First-principles data

formula  space group  system  functional  remark  result  expt.
InSiGe2C3N  Pm  -  RPA@r2SCAN  -  formation energy 0.11 eV/atom  -
rhombohedral PtMnTe  R3m  uniaxial [11̄00] strain of -0.5%  HSE06 hybrid DFT  -  largest spin moment on one atom 4.421 μB  -
rhombohedral silver aluminum sulfide (AgAlS₂)  R3m  -  TASK  -  onset of strong absorption (10 per μm) 3.897 eV; reflectance at 589 nm 18.43 %; refractive index at 589 nm 2.505; extinction coefficient at 589 nm 0.000; refractive index at 193 nm 2.630; extinction coefficient at 193 nm 1.160  AgAlS2 (chalcopyrite, I-42d): refractive index = 2.3
tetragonal Ni₉PtFe₂  P4/mmm  -  EAM (force field)  -  bulk modulus 176 GPa  -
tetragonal carbon disulfide (CS₂)  P4₂/mnm  -  CHGNet 0.3.0+D3(BJ) (machine-learned potential)  doubtful: it relaxed to a cell whose proportions differ from the given one's by over 8%  lowest optical phonon at the zone centre (negative if imaginary) -182.6 cm⁻¹  -
rhombohedral AlGa₂B₂N₅  R3m  under 9 GPa  PET-OMat-S (machine-learned potential)  -  volume 8.8 Å³/atom  -
orthorhombic Ni₂Co₃Fe  Cmmm  -  r2SCAN meta-GGA  -  density of states within about 0.2 eV of the Fermi level 0.864 states/eV per atom; spin polarisation near the Fermi level -69.19 %; shear modulus (Hill average) 86.74 GPa; Young's modulus (Hill average) 228.3 GPa; largest spin moment on one atom 3.008 μB; Poisson's ratio (Hill average) 0.316  -
trigonal MnRaTeO₆  P312  under 2 GPa  DD-r2SCANH  -  magnetic moment 0.33 μB/atom  -
cubic In₇Ti  Fm3̄m  -  DFT (PBEsol)  -  volume 23.0 Å³/atom  -
wolframite-type nickel tungstate  -  uniaxial [010] strain of +4.5%  DFT (PBEsol)  -  calculated band gap 0.40 eV  NiWO4 (P2/c): optical gap = 3.0 eV (from a Tauc plot that assumes an indirect gap, at room temperature, by optical absorption, on a platelet of compacted powder)
monoclinic Ti₈C₂N₃  C2/m  biaxial ε∥ = +0.75%, (001) plane  r2SCAN meta-GGA  -  longest distance from N to its first shell of neighbours 2.114 Å; strain normal to the (001) plane -0.460 %  -
rhombohedral thallium hexafluoroantimonate (TlSbF₆)  R3̄  -  DFT (PBEsol)  -  volume 16.2 Å³/atom  -